Computed values

crystal; symmetry; system; observed; functional; remark; result
Al5P2As3; R3m; Zn substituting for Al (site 3 of 5), 1 in 15; -; LDA; -; "calculated widest gap near the Fermi level 1.097 eV; calculated gap between filled and empty levels 0.000 eV"
Mg₇ZnO₈; P2/m, #10; Li-on-Mg substitution (LiMg) (site 3 of 5), dopant: Li, 7.14%; -; optB88-vdW; doubtful: the moment doesn't fit the electron count, so bands are partly filled on this k-mesh; "calculated widest gap near the Fermi level 3.853 eV; calculated gap between filled and empty levels 0.000 eV"
MgCdSn₂O₆; R3, #146; Al-on-Sn substitution (AlSn) (site 1 of 2), dopant: Al, 25%; -; PBE+D3(BJ); -; "calculated widest gap near the Fermi level 2.022 eV; calculated gap between filled and empty levels 0.000 eV"
ilmenite-type ZnSnO3; R-3; In substituting for Zn, 12.5% In; undoped ZnSnO3 (R-3): optical gap 3.7 eV (at an unstated temperature, by optical absorption); rev-vdW-DF2; -; "calculated widest gap near the Fermi level 1.169 eV; calculated gap between filled and empty levels 0.000 eV"
Ga₂AlAs₃; Imm2, #44; neutral vacancy on the Ga sublattice (VGa), 30 atoms/cell; -; LDA; -; "calculated widest gap near the Fermi level 0.672 eV; calculated gap between filled and empty levels 0.000 eV"
SiSe₂ (silicon(IV) selenide); C2/c, #15; Br-on-Se substitution (BrSe), 1/24 substitution; undoped SiSe2 (phase not stated): band gap 2.4 eV; rev-vdW-DF2; doubtful: the moment doesn't fit the electron count, so bands are partly filled on this k-mesh; "calculated widest gap near the Fermi level 1.146 eV; calculated gap between filled and empty levels 0.000 eV"
HfZrSnS₆; P3m1, #156; Bi-on-Zr substitution (BiZr), 1/4 substitution; -; HSE06; doubtful: the moment doesn't fit the electron count, so bands are partly filled on this k-mesh; "calculated widest gap near the Fermi level 1.119 eV; calculated gap between filled and empty levels 0.000 eV; net spin moment of the cell 0.502 μB; largest spin moment on one atom 0.043 μB"
Mg3SeTe2; I-4m2; neutral Mg vacancy (next to 4 Te), 30-atom cell; -; HSE06@PBE; -; "calculated widest gap near the Fermi level 2.014 eV; calculated gap between filled and empty levels 0.658 eV; net spin moment of the cell 2 μB; largest spin moment on one atom 0.166 μB"
MgScGaO₄; R3m, #160; Ti-on-Ga substitution (TiGa), 1/4 substitution; -; HSE06; -; "calculated widest gap near the Fermi level 4.341 eV; calculated gap between filled and empty levels 0.693 eV; net spin moment of the cell 1 μB; largest spin moment on one atom 0.878 μB"
Cu4InGa3O8; C2/m; -; -; HSEsol; -; "calculated widest gap near the Fermi level 2.263 eV; calculated gap between filled and empty levels 2.263 eV"
TiNiSn (titanium nickel stannide); I4̄m2, #119; Cu-on-Ni substitution (CuNi), 1-in-8 doping, with +0.75% equibiaxial strain parallel to (001); -; PBE; -; "calculated widest gap near the Fermi level 0.363 eV; calculated gap between filled and empty levels 0.000 eV"
Ge₂STe; Cm, #8; neutral antisite Te on the S sublattice (TeS) (site 1 of 2), 32 atoms/cell; -; HSE06@PBE; -; "calculated widest gap near the Fermi level 0.565 eV; calculated gap between filled and empty levels 0.565 eV"
Ge4Si; Imm2; -; Ge0.8Si0.2 (diamond, random alloy, Fd-3m): band gap 0.85 eV (300 K); HSE06; -; "calculated widest gap near the Fermi level 1.039 eV; calculated gap between filled and empty levels 1.039 eV"
gamma-SnF2; P41212; In substituting for Sn, 1 in 8; -; rSCAN; -; "calculated widest gap near the Fermi level 1.511 eV; calculated gap between filled and empty levels 0.893 eV"
LiGaS₂ (lithium gallium disulfide); R3m, #160; -; LiGaS2 (Pna21): band gap 4.15 eV; PBE+D3; -; "calculated widest gap near the Fermi level 0.525 eV; calculated gap between filled and empty levels 0.525 eV"
Ga₂AlP₃; P3m1, #156; neutral vacancy on the P sublattice (VP) (next to 3 Al and 1 Ga), 24 atoms/cell; -; HSE06+D3(BJ); -; "calculated widest gap near the Fermi level 0.890 eV; calculated gap between filled and empty levels 0.000 eV"
GeS₂ (germanium disulphide); Ibam, #72; neutral antisite S on the Ge sublattice (SGe), -2.4% biaxial strain in the (001) plane, 36-atom supercell; undoped GeS2 (phase not stated): band gap 3.4 eV; LDA; -; "calculated widest gap near the Fermi level 1.107 eV; calculated gap between filled and empty levels 1.107 eV"
WMoP₂Cl₂; P3m1, #156; neutral antisite Mo on the W sublattice (MoW), +2.25% biaxial strain in the (0001) plane, 24-atom supercell; -; PBE+rVV10L; -; "calculated widest gap near the Fermi level 0.384 eV; calculated gap between filled and empty levels 0.384 eV"
2H-MoTe2; P63/mmc; under +1% of biaxial strain in the (0001) plane; unstrained MoTe2 (P63/mmc): band gap 1.0 eV (indirect, bulk); HSE06@PBE; -; "calculated widest gap near the Fermi level 1.040 eV; calculated gap between filled and empty levels 1.040 eV"
GeSc₂Se₂Te₂; Imm2, #44; -; -; PBE; -; "calculated widest gap near the Fermi level 0.285 eV; calculated gap between filled and empty levels 0.285 eV"
ZnCdTe₂; P4̄m2, #115; Bi-on-Cd substitution (BiCd), dopant: Bi, 12.5%; -; LDA; -; "calculated widest gap near the Fermi level 0.962 eV; calculated gap between filled and empty levels 0.000 eV"
Sc₂Y₂AlN₅; R3m, #160; neutral vacancy on the Y sublattice (VY) (site 2 of 2), 30 atoms/cell; -; PBE; doubtful: the moment doesn't fit the electron count, so bands are partly filled on this k-mesh; "calculated widest gap near the Fermi level 0.568 eV; calculated gap between filled and empty levels 0.000 eV"
CaCrF₄; I4/mcm, #140; neutral vacancy on the F sublattice (VF), 24 atoms/cell; -; BLYP; -; "calculated widest gap near the Fermi level 0.598 eV; calculated gap between filled and empty levels 0.598 eV"
trigonal Se; P3221; -; band gap 1.89 eV (300 K); HSE06+D3(BJ); -; "calculated widest gap near the Fermi level 1.159 eV; calculated gap between filled and empty levels 1.159 eV"
GeBiSb₃Te₇; P3m1, #156; neutral vacancy on the Sb sublattice (VSb) (site 3 of 3), 36 atoms/cell; -; LAK; -; "calculated widest gap near the Fermi level 0.583 eV; calculated gap between filled and empty levels 0.000 eV"
Bi₄Se₃Te₃; Cm, #8; -; -; r2SCAN+rVV10; -; "calculated widest gap near the Fermi level 0.438 eV; calculated gap between filled and empty levels 0.438 eV"
K₃Au₃Sb₂; R3̄m, #166; -; -; HSE06; -; "calculated widest gap near the Fermi level 1.448 eV; calculated gap between filled and empty levels 1.448 eV"
SiGe₅; I4̄m2, #119; neutral antisite Ge on the Si sublattice (GeSi), 30 atoms/cell; -; HSE06; -; "calculated widest gap near the Fermi level 0.959 eV; calculated gap between filled and empty levels 0.959 eV"
LaYAl₂O₆; R32, #155; -; -; LDA; -; "calculated widest gap near the Fermi level 4.487 eV; calculated gap between filled and empty levels 4.487 eV"
Ge₃N₄ (trigermanium tetranitride); I4̄3d, #220; C-on-N substitution (CN), dopant: C, 6.25%; -; LDA; doubtful; calculated widest gap near the Fermi level 0.785 eV
zinc-blende ZnS; F-43m; neutral H interstitial, 32-atom cell; undoped ZnS (zincblende, F-43m): band gap 3.54 eV (300 K, direct); mBJ; -; "calculated widest gap near the Fermi level 1.988 eV; calculated gap between filled and empty levels 1.490 eV"
Li2CrO4; Cmcm; V substituting for Cr, 25% V; -; B3LYP; -; "calculated widest gap near the Fermi level 2.779 eV; calculated gap between filled and empty levels 0.000 eV; net spin moment of the cell 1 μB; largest spin moment on one atom 0.309 μB"